Relaxed structures from a DFT study of Fe on Nb's site in LiNbO3 (R3c)

They can include metastable forms and reference structures, such as a clean host or a free molecule. Learned potentials proposed many of the starting structures, and made any amorphous part.

A periodic cell (FeLi16Nb15O48, charge -3, atomic moments summing to 3.9 μB), relaxed in r2SCAN with forces of up to 0.29 eV/Å left:
80
Lattice="-5.1376 -8.8986 0 -10.2753 0 0 -5.1376 -2.9662 -9.2559" pbc="T T T"
Li -5.149 -2.972 -9.107
Nb -18.001 -10.396 -8.567
Nb -15.389 -5.935 -8.557
Nb -12.84 -10.386 -8.543
Nb -10.274 -5.927 -8.527
O -14.533 -10.557 -7.672
O -9.351 -10.532 -7.676
O -17.295 -8.831 -7.662
O -12.157 -8.824 -7.677
O -14.42 -7.328 -7.666
O -11.956 -6.081 -7.654
O -6.837 -6.12 -7.681
O -14.755 -4.443 -7.656
O -11.831 -2.854 -7.679
O -6.727 -2.817 -7.685
O -9.322 -7.313 -7.649
O -9.557 -4.407 -7.649
Li -15.424 -8.913 -6.961
Li -10.298 -9.006 -6.898
Li -12.928 -4.372 -6.902
Li -7.582 -4.417 -6.918
Nb -7.695 -7.416 -6.259
Fe -5.098 -2.958 -6.311
Nb -12.846 -7.413 -6.231
Nb -10.283 -2.975 -6.232
O -16.109 -10.322 -5.353
O -11.18 -7.563 -5.357
O -8.407 -5.893 -5.359
O -11.238 -4.35 -5.361
O -10.952 -10.249 -5.323
O -13.831 -8.794 -5.346
O -8.663 -8.767 -5.33
O -16.296 -7.585 -5.346
O -13.56 -5.91 -5.338
O -6.2 -4.304 -5.299
O -13.671 -3.198 -5.349
O -8.625 -3.104 -5.335
Li -5.152 -5.869 -4.664
Li -7.657 -1.508 -4.666
Li -2.605 -1.514 -4.679
Li -10.273 -5.94 -4.559
Nb -10.313 -9.017 -4.007
Nb -7.592 -4.461 -4.009
Nb -12.911 -4.355 -3.983
Nb -15.413 -8.896 -3.915
O -9.624 -7.367 -3.067
O -11.865 -5.776 -3.081
O -9.367 -4.629 -3.069
O -11.977 -9.065 -3.005
O -6.813 -9.06 -3.03
O -14.707 -7.377 -3.022
O -6.701 -5.848 -3.016
O -4.266 -4.629 -3.02
O -12.14 -2.895 -3.014
O -7.039 -2.906 -2.986
O -9.317 -1.368 -3.019
O -4.138 -1.39 -3.017
Li -12.793 -7.367 -2.32
Li -7.784 -7.408 -2.319
Li -10.254 -3.034 -2.318
Li -5.148 -2.972 -2.309
Nb -10.264 -5.932 -1.729
Nb -5.151 -5.939 -1.603
Nb -7.687 -1.474 -1.63
Nb -2.567 -1.486 -1.602
O -11.287 -7.261 -0.754
O -8.594 -6.14 -0.758
O -10.933 -4.381 -0.758
O -8.412 -8.854 -0.726
O -13.546 -8.847 -0.702
O -6.11 -7.314 -0.714
O -13.743 -6.086 -0.729
O -5.832 -4.394 -0.713
O -3.555 -2.857 -0.71
O -8.688 -2.827 -0.698
O -6.022 -1.656 -0.706
O -11.18 -1.637 -0.706
Li -10.302 -8.837 -0.013
Li -12.778 -4.463 -0.009
Li -7.74 -4.482 -0.023

A periodic cell (FeLi16Nb15O48, charge -1, atomic moments summing to 3.9 μB), relaxed in r2SCAN with forces of up to 0.15 eV/Å left:
80
Lattice="-5.1376 -8.8986 0 -10.2753 0 0 -5.1376 -2.9662 -9.2559" pbc="T T T"
Li -12.857 -7.411 -9.242
Li -5.076 -2.935 -9.107
Nb -17.975 -10.361 -8.572
Nb -12.806 -10.408 -8.523
Nb -15.412 -5.88 -8.523
Nb -10.269 -5.93 -8.544
O -14.508 -10.562 -7.669
O -9.343 -10.536 -7.724
O -17.274 -8.815 -7.687
O -12.161 -8.837 -7.668
O -14.425 -7.273 -7.664
O -9.297 -7.308 -7.67
O -11.951 -6.098 -7.665
O -6.823 -6.103 -7.674
O -9.575 -4.406 -7.654
O -11.834 -2.844 -7.703
O -14.805 -4.348 -7.571
O -6.663 -2.79 -7.552
Li -15.408 -8.889 -6.956
Li -10.262 -9.009 -6.929
Li -12.905 -4.378 -6.924
Li -7.633 -4.427 -6.868
Nb -10.289 -2.955 -6.253
Fe -5.137 -2.963 -6.261
Nb -12.846 -7.416 -6.244
Nb -7.709 -7.422 -6.247
O -10.88 -10.414 -5.387
O -16.117 -10.314 -5.367
O -13.836 -8.788 -5.366
O -8.684 -8.797 -5.361
O -16.312 -7.588 -5.351
O -11.176 -7.62 -5.357
O -8.422 -5.905 -5.364
O -11.334 -4.295 -5.385
O -13.872 -3.15 -5.378
O -13.544 -5.894 -5.349
O -6.201 -4.353 -5.336
O -8.65 -3.143 -5.327
Li -5.153 -5.898 -4.664
Li -7.665 -1.52 -4.678
Li -2.608 -1.512 -4.655
Li -10.264 -5.919 -4.582
Nb -10.266 -8.939 -3.953
Nb -7.614 -4.459 -3.982
Nb -12.891 -4.434 -3.951
Nb -15.412 -8.902 -3.924
O -11.962 -9.113 -3.087
O -11.885 -5.77 -3.057
O -9.387 -4.677 -3.074
O -12.176 -2.892 -3.067
O -6.816 -9.069 -3.038
O -14.721 -7.375 -3.035
O -9.608 -7.403 -3.047
O -6.726 -5.852 -3.013
O -4.276 -4.626 -3.044
O -7.041 -2.926 -3.01
O -9.305 -1.374 -3.034
O -4.146 -1.37 -3.016
Li -12.807 -7.406 -2.294
Li -7.728 -7.422 -2.306
Li -10.258 -3.016 -2.328
Li -5.143 -2.969 -2.308
Nb -10.238 -5.886 -1.634
Nb -5.148 -5.938 -1.611
Nb -7.702 -1.478 -1.622
Nb -2.553 -1.488 -1.609
O -11.262 -7.278 -0.789
O -13.732 -6.089 -0.751
O -8.37 -8.855 -0.699
O -13.515 -8.832 -0.748
O -6.114 -7.307 -0.697
O -8.598 -6.117 -0.708
O -10.943 -4.366 -0.726
O -5.826 -4.399 -0.722
O -8.696 -2.813 -0.686
O -3.547 -2.849 -0.724
O -6.028 -1.66 -0.729
O -11.161 -1.64 -0.706
Li -10.289 -8.858 -0.016
Li -12.812 -4.451 0

A periodic cell (FeLi16Nb15O48, charge +1, atomic moments summing to 1.9 μB), relaxed in r2SCAN with forces of up to 0.25 eV/Å left:
80
Lattice="-5.1376 -8.8986 0 -10.2753 0 0 -5.1376 -2.9662 -9.2559" pbc="T T T"
Li -12.843 -7.404 -9.246
Li -7.713 -7.42 -9.245
Li -10.269 -2.966 -9.244
Li -5.133 -2.963 -9.168
Nb -10.273 -5.931 -8.561
Nb -18.041 -10.403 -8.52
Nb -12.798 -10.422 -8.522
Nb -15.398 -5.874 -8.528
O -14.505 -10.576 -7.67
O -17.318 -8.852 -7.664
O -12.145 -8.858 -7.659
O -14.419 -7.275 -7.667
O -9.283 -7.291 -7.676
O -11.947 -6.119 -7.681
O -6.807 -6.097 -7.664
O -9.595 -4.396 -7.674
O -11.87 -2.851 -7.663
O -9.392 -10.646 -7.575
O -14.801 -4.353 -7.57
O -6.644 -2.808 -7.565
Li -15.412 -8.901 -6.953
Li -10.253 -8.933 -6.946
Li -12.875 -4.46 -6.945
Li -7.681 -4.422 -6.942
Nb -12.855 -7.431 -6.261
Nb -7.685 -7.414 -6.264
Nb -10.283 -2.946 -6.26
Fe -5.142 -2.971 -6.219
O -10.909 -10.487 -5.4
O -16.1 -10.32 -5.367
O -13.838 -8.783 -5.366
O -8.715 -8.757 -5.37
O -16.304 -7.592 -5.361
O -11.171 -7.646 -5.362
O -13.505 -5.871 -5.371
O -8.343 -5.845 -5.368
O -11.317 -4.303 -5.372
O -6.016 -4.209 -5.402
O -8.611 -3.163 -5.363
O -13.909 -3.104 -5.395
Li -10.275 -5.927 -4.652
Li -7.726 -10.348 -4.632
Li -15.379 -5.928 -4.636
Li -7.729 -1.513 -4.632
Nb -15.411 -8.897 -3.921
Nb -10.243 -8.855 -3.928
Nb -12.822 -4.49 -3.929
Nb -7.761 -4.45 -3.924
O -11.941 -9.1 -3.091
O -6.705 -5.799 -3.088
O -4.255 -4.629 -3.086
O -12.183 -2.905 -3.09
O -7.017 -2.905 -3.081
O -4.142 -1.371 -3.081
O -6.817 -9.071 -3.048
O -14.72 -7.359 -3.045
O -9.586 -7.358 -3.013
O -11.855 -5.811 -3.017
O -9.387 -4.62 -3.014
O -9.289 -1.37 -3.048
Li -12.843 -7.434 -2.289
Li -7.688 -7.411 -2.289
Li -10.291 -2.953 -2.292
Li -5.136 -2.967 -2.349
Nb -5.148 -5.93 -1.625
Nb -7.696 -1.471 -1.629
Nb -2.567 -1.49 -1.624
Nb -10.276 -5.935 -1.526
O -5.825 -4.393 -0.75
O -3.562 -2.849 -0.751
O -8.369 -8.854 -0.708
O -13.526 -8.838 -0.733
O -11.274 -7.302 -0.698
O -6.138 -7.293 -0.731
O -13.768 -6.125 -0.699
O -8.598 -6.105 -0.686
O -10.968 -4.391 -0.696
O -8.698 -2.812 -0.706
O -11.172 -1.665 -0.727
O -6.031 -1.657 -0.743

A periodic cell (FeLi16Nb15O48, charge +1, atomic moments summing to 3.7 μB), relaxed in r2SCAN with forces of up to 0.24 eV/Å left:
80
Lattice="-5.1376 -8.8986 0 -10.2753 0 0 -5.1376 -2.9662 -9.2559" pbc="T T T"
Li -12.84 -7.394 -9.252
Li -7.711 -7.424 -9.241
Li -10.275 -2.964 -9.247
Li -5.127 -2.954 -9.211
Nb -10.264 -5.932 -8.551
Nb -18.025 -10.394 -8.524
Nb -12.825 -10.381 -8.545
Nb -15.412 -5.898 -8.534
O -14.509 -10.569 -7.668
O -17.317 -8.847 -7.664
O -12.152 -8.849 -7.66
O -14.418 -7.274 -7.662
O -9.284 -7.297 -7.664
O -11.942 -6.124 -7.667
O -6.81 -6.111 -7.673
O -9.593 -4.397 -7.659
O -11.859 -2.848 -7.673
O -9.393 -10.651 -7.598
O -14.777 -4.353 -7.58
O -6.659 -2.808 -7.585
Li -12.844 -4.466 -6.969
Li -15.421 -8.895 -6.943
Li -10.244 -8.938 -6.933
Li -7.685 -4.433 -6.925
Fe -5.199 -3.027 -6.37
Nb -12.857 -7.422 -6.248
Nb -7.693 -7.416 -6.245
Nb -10.281 -2.942 -6.25
O -6.079 -4.232 -5.46
O -10.864 -10.526 -5.402
O -16.104 -10.315 -5.366
O -13.831 -8.789 -5.364
O -8.709 -8.77 -5.353
O -11.169 -7.665 -5.36
O -16.3 -7.59 -5.36
O -13.515 -5.867 -5.354
O -8.357 -5.852 -5.369
O -11.355 -4.286 -5.378
O -13.958 -3.107 -5.384
O -8.618 -3.148 -5.35
Li -10.275 -5.919 -4.655
Li -7.73 -10.365 -4.646
Li -15.399 -5.904 -4.643
Li -7.695 -1.518 -4.614
Nb -15.409 -8.892 -3.916
Nb -10.233 -8.85 -3.906
Nb -12.835 -4.49 -3.901
Nb -7.721 -4.434 -3.929
O -11.936 -9.107 -3.085
O -6.694 -5.796 -3.084
O -4.252 -4.626 -3.055
O -12.182 -2.904 -3.079
O -4.145 -1.365 -3.056
O -6.814 -9.076 -3.043
O -14.72 -7.357 -3.04
O -9.583 -7.352 -3.013
O -11.849 -5.814 -3.016
O -9.372 -4.634 -3.033
O -7.022 -2.905 -3.05
O -9.286 -1.362 -3.038
Li -12.842 -7.439 -2.294
Li -7.676 -7.407 -2.307
Li -10.276 -2.954 -2.31
Li -5.141 -2.966 -2.338
Nb -10.277 -5.921 -1.552
Nb -5.144 -5.926 -1.613
Nb -7.697 -1.475 -1.613
Nb -2.566 -1.488 -1.612
O -8.367 -8.854 -0.696
O -13.52 -8.829 -0.733
O -11.266 -7.287 -0.712
O -6.139 -7.295 -0.729
O -13.763 -6.123 -0.696
O -8.596 -6.107 -0.694
O -10.958 -4.378 -0.707
O -5.825 -4.392 -0.736
O -8.703 -2.814 -0.698
O -3.554 -2.849 -0.735
O -11.166 -1.658 -0.715
O -6.031 -1.659 -0.728

A periodic cell (FeLi16Nb15O48, charge +3, atomic moments summing to 3.7 μB), relaxed in r2SCAN with forces of up to 0.51 eV/Å left:
80
Lattice="-5.1376 -8.8986 0 -10.2753 0 0 -5.1376 -2.9662 -9.2559" pbc="T T T"
Li -7.742 -7.407 -9.203
Li -12.82 -7.333 -9.213
Li -10.157 -3.083 -9.226
Nb -17.652 -10.364 -8.753
Nb -12.877 -10.323 -8.552
Nb -10.272 -5.952 -8.548
Nb -15.444 -5.888 -8.516
O -14.519 -10.559 -7.664
O -9.289 -7.307 -7.654
O -11.959 -6.148 -7.673
O -6.845 -6.137 -7.675
O -9.628 -4.404 -7.653
O -11.842 -2.878 -7.678
O -17.3 -8.877 -7.645
O -12.154 -8.868 -7.605
O -14.426 -7.252 -7.642
O -14.884 -4.314 -7.591
O -6.773 -2.902 -7.611
O -9.188 -10.775 -7.16
Li -12.868 -4.484 -7.053
Li -7.807 -4.514 -6.951
Li -15.398 -8.881 -6.875
Li -10.317 -8.77 -6.825
Fe -5.496 -3.019 -6.412
Nb -12.88 -7.377 -6.227
Nb -7.699 -7.425 -6.231
Nb -10.311 -2.964 -6.221
O -13.939 -2.523 -6.04
O -11.058 -10.526 -5.469
O -16.093 -10.311 -5.356
O -8.764 -8.759 -5.358
O -8.351 -5.858 -5.355
O -13.518 -5.766 -5.363
O -6.078 -4.253 -5.377
O -13.855 -8.743 -5.349
O -16.315 -7.59 -5.342
O -11.201 -7.634 -5.327
O -11.368 -4.295 -5.329
O -8.636 -3.173 -5.339
Li -10.229 -5.945 -4.775
Li -7.651 -10.253 -4.552
Li -15.377 -5.917 -4.609
Li -7.77 -1.492 -4.602
Nb -15.41 -8.884 -3.909
Nb -10.247 -8.853 -3.884
Nb -7.681 -4.43 -3.939
Nb -12.765 -4.609 -3.812
O -11.943 -9.113 -3.057
O -6.819 -9.1 -3.051
O -4.225 -4.64 -3.052
O -12.219 -2.926 -3.124
O -4.152 -1.392 -3.086
O -9.554 -7.372 -2.998
O -14.734 -7.34 -3.029
O -6.704 -5.786 -3.044
O -9.406 -4.617 -3.042
O -7.047 -2.914 -3.025
O -9.274 -1.335 -3.021
O -11.851 -5.928 -2.91
Li -12.895 -7.523 -2.4
Li -7.64 -7.458 -2.333
Li -5.139 -2.991 -2.344
Li -10.306 -2.873 -2.342
Nb -5.135 -5.942 -1.577
Nb -10.143 -5.802 -1.639
Nb -7.696 -1.488 -1.589
Nb -2.603 -1.51 -1.626
O -11.185 -1.736 -0.768
O -8.336 -8.854 -0.707
O -13.507 -8.82 -0.673
O -11.093 -7.348 -0.714
O -6.098 -7.309 -0.669
O -8.535 -6.066 -0.681
O -10.972 -4.444 -0.683
O -5.825 -4.402 -0.731
O -3.578 -2.865 -0.732
O -8.719 -2.81 -0.68
O -6.03 -1.674 -0.722
O -13.756 -6.169 -0.617
Li -10.294 -0.088 -0.181

A periodic cell (FeLi16Nb15O48, charge -2, atomic moments summing to 4.9 μB), relaxed in r2SCAN with forces of up to 0.22 eV/Å left:
80
Lattice="-5.1376 -8.8986 0 -10.2753 0 0 -5.1376 -2.9662 -9.2559" pbc="T T T"
Li -5.147 -2.96 -9.102
Nb -18.001 -10.382 -8.542
Nb -12.838 -10.394 -8.541
Nb -15.4 -5.919 -8.543
Nb -10.274 -5.931 -8.534
O -14.533 -10.556 -7.675
O -9.358 -10.559 -7.661
O -17.285 -8.835 -7.672
O -12.162 -8.827 -7.681
O -14.426 -7.311 -7.669
O -9.313 -7.313 -7.653
O -11.955 -6.085 -7.659
O -6.826 -6.122 -7.688
O -14.742 -4.412 -7.662
O -9.563 -4.407 -7.654
O -11.84 -2.849 -7.678
O -6.721 -2.819 -7.663
Li -10.3 -8.998 -6.897
Li -15.415 -8.905 -6.949
Li -12.917 -4.375 -6.893
Li -7.602 -4.422 -6.914
Nb -12.842 -7.411 -6.239
Nb -7.711 -7.413 -6.239
Nb -10.274 -2.971 -6.238
Fe -5.136 -2.965 -6.236
O -16.11 -10.325 -5.356
O -13.833 -8.789 -5.356
O -11.178 -7.58 -5.358
O -8.402 -5.885 -5.366
O -11.255 -4.336 -5.366
O -6.173 -4.32 -5.351
O -13.722 -3.185 -5.351
O -10.928 -10.292 -5.349
O -8.662 -8.781 -5.341
O -16.303 -7.582 -5.349
O -13.553 -5.902 -5.343
O -8.616 -3.108 -5.335
Li -12.793 -10.391 -4.678
Li -5.15 -5.882 -4.667
Li -12.876 -1.515 -4.674
Li -10.276 -5.931 -4.566
Nb -10.306 -8.986 -3.971
Nb -12.903 -4.379 -3.969
Nb -7.617 -4.432 -3.972
Nb -15.412 -8.897 -3.923
O -9.615 -7.383 -3.08
O -11.859 -5.78 -3.079
O -9.353 -4.644 -3.082
O -11.973 -9.073 -3.029
O -6.812 -9.063 -3.033
O -14.714 -7.372 -3.028
O -6.71 -5.829 -3.026
O -4.261 -4.628 -3.022
O -12.146 -2.896 -3.027
O -7.011 -2.901 -3.014
O -9.306 -1.369 -3.027
O -4.148 -1.382 -3.017
Li -12.803 -7.371 -2.32
Li -7.766 -7.405 -2.316
Li -10.252 -3.026 -2.329
Li -5.137 -2.971 -2.287
Nb -10.276 -5.933 -1.684
Nb -5.147 -5.94 -1.604
Nb -7.71 -1.472 -1.607
Nb -2.558 -1.484 -1.604
O -11.287 -7.28 -0.764
O -8.605 -6.136 -0.76
O -10.935 -4.383 -0.765
O -8.404 -8.853 -0.724
O -13.546 -8.85 -0.711
O -6.115 -7.311 -0.714
O -13.744 -6.094 -0.719
O -5.829 -4.395 -0.718
O -8.686 -2.849 -0.724
O -3.554 -2.85 -0.715
O -6.035 -1.652 -0.71
O -11.171 -1.638 -0.705
Li -10.294 -8.852 -0.007
Li -12.794 -4.454 -0.005
Li -7.733 -4.483 -0.012

A periodic cell (FeLi16Nb15O48, atomic moments summing to 2.9 μB), relaxed in r2SCAN with forces of up to 0.17 eV/Å left:
80
Lattice="-5.1376 -8.8986 0 -10.2753 0 0 -5.1376 -2.9662 -9.2559" pbc="T T T"
Li -17.972 -7.421 -9.249
Li -12.851 -7.414 -9.246
Li -5.135 -2.958 -9.137
Nb -18.025 -10.398 -8.528
Nb -12.808 -10.411 -8.529
Nb -15.4 -5.885 -8.532
Nb -10.27 -5.93 -8.546
O -14.515 -10.57 -7.675
O -17.306 -8.851 -7.666
O -12.155 -8.846 -7.672
O -14.421 -7.285 -7.672
O -9.295 -7.303 -7.665
O -11.95 -6.108 -7.671
O -6.814 -6.118 -7.683
O -9.58 -4.402 -7.659
O -11.857 -2.851 -7.68
O -9.375 -10.643 -7.583
O -14.812 -4.368 -7.571
O -6.656 -2.795 -7.576
Li -15.409 -8.899 -6.952
Li -10.267 -8.969 -6.925
Li -12.9 -4.419 -6.914
Li -7.631 -4.419 -6.912
Nb -12.851 -7.424 -6.254
Nb -7.692 -7.414 -6.255
Fe -5.143 -2.965 -6.254
Nb -10.279 -2.949 -6.253
O -10.894 -10.447 -5.399
O -16.109 -10.319 -5.366
O -13.837 -8.788 -5.367
O -8.694 -8.769 -5.359
O -16.301 -7.584 -5.358
O -11.175 -7.639 -5.365
O -13.527 -5.886 -5.361
O -8.349 -5.853 -5.375
O -11.316 -4.301 -5.379
O -6.077 -4.21 -5.398
O -13.89 -3.147 -5.394
O -8.622 -3.139 -5.343
Li -7.741 -10.387 -4.65
Li -5.126 -5.88 -4.678
Li -7.682 -1.505 -4.661
Li -10.256 -5.915 -4.615
Nb -15.409 -8.895 -3.921
Nb -10.26 -8.913 -3.946
Nb -12.863 -4.454 -3.946
Nb -7.691 -4.431 -3.944
O -11.954 -9.104 -3.079
O -6.702 -5.811 -3.073
O -9.361 -4.641 -3.055
O -12.177 -2.898 -3.08
O -6.814 -9.069 -3.042
O -14.716 -7.369 -3.032
O -9.606 -7.384 -3.04
O -11.868 -5.787 -3.045
O -4.253 -4.635 -3.045
O -7.024 -2.911 -3.03
O -9.295 -1.37 -3.04
O -4.143 -1.366 -3.04
Li -12.825 -7.414 -2.291
Li -7.709 -7.412 -2.31
Li -10.273 -2.981 -2.323
Li -5.132 -2.968 -2.325
Nb -10.272 -5.928 -1.585
Nb -5.148 -5.932 -1.617
Nb -7.702 -1.469 -1.617
Nb -2.562 -1.488 -1.616
O -8.373 -8.857 -0.705
O -13.535 -8.836 -0.724
O -11.281 -7.289 -0.731
O -6.135 -7.3 -0.724
O -13.765 -6.119 -0.695
O -8.605 -6.115 -0.712
O -10.955 -4.389 -0.725
O -5.828 -4.396 -0.735
O -8.697 -2.82 -0.703
O -3.558 -2.85 -0.736
O -11.168 -1.657 -0.718
O -6.035 -1.653 -0.725
Li -10.279 -8.877 0

A periodic cell (FeLi16Nb15O48, charge +2, atomic moments summing to 1.2 μB), relaxed in r2SCAN with forces of up to 0.31 eV/Å left:
80
Lattice="-5.1376 -8.8986 0 -10.2753 0 0 -5.1376 -2.9662 -9.2559" pbc="T T T"
Li -12.841 -7.394 -9.242
Li -7.724 -7.417 -9.241
Li -10.262 -2.989 -9.246
Li -5.135 -2.965 -9.249
Nb -17.987 -10.386 -8.55
Nb -12.829 -10.387 -8.55
Nb -10.27 -5.935 -8.571
Nb -15.397 -5.873 -8.507
O -14.511 -10.59 -7.67
O -17.314 -8.853 -7.656
O -9.26 -7.279 -7.676
O -11.939 -6.162 -7.682
O -9.635 -4.384 -7.677
O -9.444 -10.606 -7.626
O -12.153 -8.88 -7.645
O -14.422 -7.264 -7.647
O -6.797 -6.068 -7.632
O -14.763 -4.312 -7.568
O -6.644 -2.856 -7.601
O -11.918 -2.849 -7.628
Li -10.248 -8.867 -6.963
Li -12.827 -4.53 -6.99
Li -7.769 -4.42 -6.966
Li -15.406 -8.902 -6.939
Fe -5.167 -2.855 -6.447
Nb -12.858 -7.427 -6.238
Nb -7.681 -7.409 -6.243
Nb -10.289 -2.946 -6.243
O -10.916 -10.489 -5.472
O -16.098 -10.311 -5.366
O -13.838 -8.79 -5.36
O -8.717 -8.75 -5.365
O -11.169 -7.653 -5.354
O -13.495 -5.857 -5.363
O -8.345 -5.835 -5.364
O -11.347 -4.301 -5.372
O -5.939 -4.203 -5.404
O -8.617 -3.181 -5.356
O -13.909 -2.986 -5.394
O -16.302 -7.589 -5.347
Li -10.289 -5.938 -4.702
Li -7.686 -10.298 -4.593
Li -15.352 -5.943 -4.592
Li -7.728 -1.53 -4.608
Nb -15.401 -8.897 -3.911
Nb -10.232 -8.853 -3.911
Nb -12.803 -4.516 -3.894
Nb -7.797 -4.466 -3.893
O -11.928 -9.118 -3.087
O -6.81 -9.097 -3.05
O -6.716 -5.799 -3.077
O -4.255 -4.632 -3.087
O -12.167 -2.93 -3.067
O -7.02 -2.928 -3.091
O -4.126 -1.391 -3.102
O -14.722 -7.356 -3.043
O -9.585 -7.373 -2.987
O -11.856 -5.839 -2.986
O -9.419 -4.622 -2.989
O -9.273 -1.376 -3.048
Li -5.139 -2.972 -2.362
Li -12.858 -7.458 -2.293
Li -7.675 -7.436 -2.296
Li -10.288 -2.937 -2.273
Nb -5.154 -5.927 -1.621
Nb -7.694 -1.474 -1.619
Nb -2.566 -1.5 -1.617
Nb -10.282 -5.928 -1.524
O -8.367 -8.864 -0.711
O -13.513 -8.835 -0.739
O -11.272 -7.313 -0.67
O -6.153 -7.291 -0.732
O -13.771 -6.129 -0.694
O -8.602 -6.105 -0.671
O -10.96 -4.406 -0.654
O -5.831 -4.395 -0.747
O -3.564 -2.858 -0.748
O -8.703 -2.81 -0.694
O -11.17 -1.683 -0.718
O -6.029 -1.667 -0.742

A periodic cell (FeLi16Nb15O48, charge +2, atomic moments summing to 2.9 μB), relaxed in r2SCAN with forces of up to 0.25 eV/Å left:
80
Lattice="-5.1376 -8.8986 0 -10.2753 0 0 -5.1376 -2.9662 -9.2559" pbc="T T T"
Li -12.835 -7.382 -9.237
Li -7.728 -7.407 -9.239
Li -10.259 -2.983 -9.235
Nb -15.407 -5.913 -8.555
Nb -10.277 -5.925 -8.565
Nb -18.002 -10.392 -8.529
Nb -12.821 -10.389 -8.539
O -14.498 -10.583 -7.655
O -17.315 -8.855 -7.65
O -14.409 -7.274 -7.664
O -9.253 -7.257 -7.669
O -11.946 -6.148 -7.672
O -6.785 -6.093 -7.654
O -9.624 -4.384 -7.667
O -14.756 -4.317 -7.662
O -9.431 -10.618 -7.584
O -12.123 -8.891 -7.617
O -6.648 -2.874 -7.614
O -11.894 -2.847 -7.631
Li -10.214 -8.836 -6.98
Li -12.855 -4.495 -6.956
Li -7.756 -4.453 -6.984
Li -15.405 -8.9 -6.933
Fe -5.157 -3.001 -6.495
Nb -12.86 -7.428 -6.239
Nb -7.678 -7.414 -6.243
Nb -10.285 -2.948 -6.236
O -11.007 -10.516 -5.436
O -16.109 -10.327 -5.354
O -13.849 -8.783 -5.36
O -8.729 -8.754 -5.365
O -11.161 -7.654 -5.355
O -16.297 -7.593 -5.351
O -13.5 -5.87 -5.353
O -8.304 -5.822 -5.366
O -11.333 -4.303 -5.357
O -5.923 -4.187 -5.446
O -14.027 -3.151 -5.427
O -8.599 -3.181 -5.358
Li -10.26 -5.922 -4.704
Li -7.732 -10.332 -4.581
Li -15.362 -5.953 -4.603
Li -7.77 -1.511 -4.602
Nb -15.415 -8.894 -3.907
Nb -10.228 -8.812 -3.892
Nb -12.798 -4.526 -3.884
Nb -7.77 -4.437 -3.887
O -11.931 -9.093 -3.082
O -6.827 -9.082 -3.05
O -6.698 -5.779 -3.077
O -4.236 -4.643 -3.064
O -12.194 -2.913 -3.087
O -7.005 -2.884 -3.09
O -4.155 -1.362 -3.087
O -14.728 -7.361 -3.031
O -9.555 -7.334 -2.985
O -11.842 -5.845 -2.984
O -9.391 -4.614 -2.988
O -9.283 -1.364 -3.04
Li -5.13 -2.968 -2.36
Li -12.859 -7.455 -2.286
Li -7.656 -7.415 -2.294
Li -10.297 -2.932 -2.297
Nb -5.144 -5.92 -1.609
Nb -7.693 -1.47 -1.618
Nb -2.58 -1.489 -1.62
Nb -10.27 -5.934 -1.521
O -8.367 -8.852 -0.702
O -13.507 -8.827 -0.731
O -11.26 -7.3 -0.665
O -6.147 -7.287 -0.731
O -13.77 -6.125 -0.675
O -8.593 -6.097 -0.65
O -10.975 -4.393 -0.69
O -5.83 -4.389 -0.737
O -8.702 -2.819 -0.716
O -3.571 -2.848 -0.749
O -11.179 -1.683 -0.737
O -6.032 -1.657 -0.732
Li -10.27 -0.008 -0.021

A periodic cell (FeLi16Nb15O48, charge +2, atomic moments summing to 4.5 μB), relaxed in r2SCAN with forces of up to 0.29 eV/Å left:
80
Lattice="-5.1376 -8.8986 0 -10.2753 0 0 -5.1376 -2.9662 -9.2559" pbc="T T T"
Li -12.835 -7.382 -9.241
Li -7.732 -7.409 -9.237
Li -10.26 -2.988 -9.236
Nb -10.276 -5.93 -8.556
Nb -17.994 -10.393 -8.541
Nb -12.824 -10.379 -8.544
Nb -15.413 -5.908 -8.547
O -14.5 -10.583 -7.657
O -17.314 -8.847 -7.657
O -14.416 -7.274 -7.659
O -9.264 -7.271 -7.661
O -11.946 -6.143 -7.666
O -6.797 -6.088 -7.654
O -9.623 -4.387 -7.662
O -9.424 -10.622 -7.609
O -12.14 -8.871 -7.64
O -14.759 -4.326 -7.633
O -6.644 -2.852 -7.6
O -11.888 -2.845 -7.639
Li -10.229 -8.862 -6.965
Li -12.84 -4.494 -6.964
Li -7.761 -4.442 -6.974
Li -15.41 -8.901 -6.929
Fe -5.137 -2.974 -6.511
Nb -12.862 -7.43 -6.239
Nb -7.679 -7.414 -6.241
Nb -10.283 -2.946 -6.236
O -10.919 -10.545 -5.43
O -16.108 -10.32 -5.359
O -13.841 -8.791 -5.362
O -8.718 -8.755 -5.357
O -11.164 -7.673 -5.356
O -16.296 -7.593 -5.355
O -13.503 -5.87 -5.352
O -8.309 -5.82 -5.367
O -11.347 -4.296 -5.361
O -5.943 -4.174 -5.43
O -8.605 -3.173 -5.352
O -14 -3.105 -5.419
Li -10.27 -5.928 -4.704
Li -7.72 -10.332 -4.588
Li -15.37 -5.944 -4.606
Li -7.728 -1.52 -4.609
Nb -15.409 -8.898 -3.908
Nb -10.229 -8.832 -3.893
Nb -12.814 -4.514 -3.887
Nb -7.776 -4.437 -3.886
O -11.931 -9.108 -3.088
O -6.703 -5.784 -3.082
O -4.248 -4.631 -3.066
O -12.192 -2.913 -3.083
O -7.016 -2.91 -3.064
O -4.151 -1.365 -3.072
O -6.82 -9.085 -3.05
O -14.727 -7.359 -3.037
O -9.569 -7.337 -2.99
O -11.85 -5.837 -2.985
O -9.408 -4.622 -2.994
O -9.283 -1.366 -3.039
Li -12.861 -7.461 -2.301
Li -7.659 -7.419 -2.309
Li -5.135 -2.967 -2.347
Li -10.298 -2.93 -2.299
Nb -5.145 -5.919 -1.616
Nb -7.693 -1.477 -1.619
Nb -2.58 -1.49 -1.617
Nb -10.279 -5.929 -1.525
O -8.367 -8.855 -0.695
O -13.509 -8.829 -0.737
O -11.265 -7.305 -0.676
O -6.147 -7.288 -0.734
O -13.77 -6.124 -0.681
O -8.599 -6.104 -0.664
O -10.971 -4.389 -0.683
O -5.828 -4.391 -0.734
O -8.704 -2.817 -0.701
O -3.568 -2.849 -0.74
O -11.176 -1.676 -0.732
O -6.033 -1.66 -0.728
Li -15.408 -8.902 -0.035
